Simulation summary

Q: What does revPBE give for CeAsS (P4/nmm)?
A: The highest spin moment of any atom is 0.670 μB.

Q: What does revPBE give for Rb2NaCoF6 (Fm-3m)?
A: The highest spin moment of any atom is 3.117 μB.

Q: What does PBEsol+U give for the (100) face of orthorhombic CrSnO₄ (Cmmm) (6.5 Å film)?
A: The highest spin moment of any atom is 2.376 μB.

Q: What does WC give for orthorhombic VTaMoNbO₈ (Cmm2)?
A: The highest spin moment of any atom is 1.795 μB.

Q: What does WC give for Br substituting for Se in a sheet of VSe2 (4.17% Br) (remark: doubtful)?
A: The highest spin moment of any atom is 0.677 μB.

Q: What does PBEsol+U give for rhombohedral LiVF₃ (R3c)?
A: The highest spin moment of any atom is 2.746 μB.

Task: estimate the BLYP result for cubic FePbGeTaO₆ (F-43m).
Answer: highest spin moment of any atom 3.985 μB

Task: estimate the r2SCAN result for a neutral Pd-on-Na antisite in Na2PdC2 (P-3m1) (under -2% of biaxial strain in the (0001) plane (on the ordered crystal's own axes), 30-atom cell).
Answer: highest spin moment of any atom 0.309 μB

Task: estimate the HSE06 result for PrSbTe (P4/nmm).
Answer: highest spin moment of any atom 1.907 μB

Task: estimate the PBE result for a (010)-oriented film of NiCu₂ (about 7 Å thick, with Ag for the outermost Cu).
Answer: highest spin moment of any atom 0.218 μB

Task: estimate the r²SCAN+rVV10 result for a neutral Mg vacancy in rutile MgF2 (P42/mnm) (24-atom cell) (remark: doubtful: the cell, or its vacuum, may be too small for this result).
Answer: highest spin moment of any atom 0.446 μB

Task: estimate the r2SCAN result for a neutral As vacancy (next to 3 Al and 1 In) in InAlPAs (R3m) (32-atom cell).
Answer: highest spin moment of any atom 0.066 μB

Q: What does HSE06 give for orthorhombic Na₂MnCl₄ (Pbam)?
A: The highest spin moment of any atom is 4.489 μB.

Task: estimate the PBEsol0 result for BaSrNiWO6 (F-43m).
Answer: highest spin moment of any atom 1.727 μB

Task: estimate the PBEsol result for Fe substituting for Ti in Ruddlesden–Popper Sr3Ti2O7 (I4/mmm) (1 in 4) (remark: doubtful).
Answer: highest spin moment of any atom 1.654 μB

Q: What does LDA+U give for a two-dimensional structure of orthorhombic V₂O₂ClBr (Pmm2) (2 layers)?
A: The highest spin moment of any atom is 1.864 μB.

Task: estimate the PBE+D3(BJ) result for a sheet of MnZnPCl (R3m) (1 layer) (remark: not the ground state).
Answer: highest spin moment of any atom 4.136 μB

Q: What does AM05 give for rhombohedral LiCrSSe (R3m)?
A: The highest spin moment of any atom is 2.798 μB.

Q: What does LDA give for rhombohedral BiFeO₃ (R3c)?
A: The highest spin moment of any atom is 3.860 μB.
In the lab, it shows an ordered moment of 3.7 μB (perovskite, for Fe, neutron diffraction).

Task: estimate the PBEsol result for the (001) face of trirutile CoTa₂O₆ (4.5 Å film).
Answer: highest spin moment of any atom 2.482 μB

Task: estimate the PBE result for the (0001) surface of ilmenite NiTiO3 (R-3) (4.6 Å film).
Answer: highest spin moment of any atom 1.534 μB

Q: What does PBEsol give for the (10-10) surface of MnFeTe2 (P-3m1) (14.1 Å film)?
A: The highest spin moment of any atom is 3.507 μB.

Task: estimate the LDA result for the (001) face of orthorhombic KFeCl₃ (Pnma) (21.3 Å film).
Answer: highest spin moment of any atom 3.475 μB

Q: What does revPBE give for a (100)-oriented film of MgFeF₄ (about 10 Å thick ({110} on the underlying tetragonal axes), with Cl for the outermost F)?
A: The highest spin moment of any atom is 3.703 μB.

Task: estimate the vdW-DF-C09 result for a two-dimensional structure of CrOCl.
Answer: highest spin moment of any atom 2.756 μB

Task: estimate the LAK result for MnS (R-3m).
Answer: highest spin moment of any atom 4.361 μB
Experiment gives MnS (α, Fm-3m) an ordered moment of 5 μB (for Mn, 4.2 K).

Task: estimate the PBE result for a Ti(Sr)× center in cubic SrTiO₃ (Pm-3m) (40-atom cell).
Answer: highest spin moment of any atom 1.307 μB

Task: estimate the PBE result for spinel CdCr₂S₄.
Answer: highest spin moment of any atom 2.721 μB
Experimentally, CdCr2S4 (Fd-3m) has an ordered moment of 3 μB (normal cubic spinel, single crystal, for Cr, 2 K, SQUID magnetometry).

Task: estimate the LDA result for monoclinic Mn₂PAsS₆ (Cm).
Answer: highest spin moment of any atom 3.340 μB

Q: What does PBEsol give for a Co(Cu) center in hexagonal NiCu (P-6m2) (5.56% Co) (remark: doubtful)?
A: The highest spin moment of any atom is 1.696 μB.

Q: What does HSEsol give for tetragonal Ba₂ZrRuO₆ (P4/mmm)?
A: The highest spin moment of any atom is 1.172 μB.

Task: estimate the PW91 result for CsCrP2Te7 (C2).
Answer: highest spin moment of any atom 2.961 μB